Simulation summary

Formula	Symmetry	System	Method	Remark	Result	experimental value
orthorhombic PbZrO<sub>3</sub>	Amm2	+2% biaxial strain in the (001) plane	PBE	-	a-axis lattice constant 4.249 Å; lattice parameter b 6.045 Å; c-axis length 5.972 Å; theoretical density 7.502 g cm⁻³; average nearest-neighbor distance 2.125 Å; shortest Pb nearest-neighbour distance 2.368 Å	PbZrO3 (Amm2): a = 4.134, b = 5.89, c = 5.897 Å (diffraction, on the paper's own axes); unstrained PbZrO3 (Pbam): density 8.3 g/cm³
B<sub>2</sub>PN	-	two-dimensional crystal, +1.5% biaxial strain in its plane	PBEsol	-	softest optical mode frequency at q = 0 (negative if unstable) 138.4 1/cm	-
NaCl-type NaH	-	-	PBEsol	-	calculated E<sub>g</sub>^dir 4.514 eV	-
FeGa2	P4/mmm	-	MACE-MPA-0 (machine-learned potential)	without LO-TO splitting	ω<sub>max</sub>(Γ) 199 1/cm	-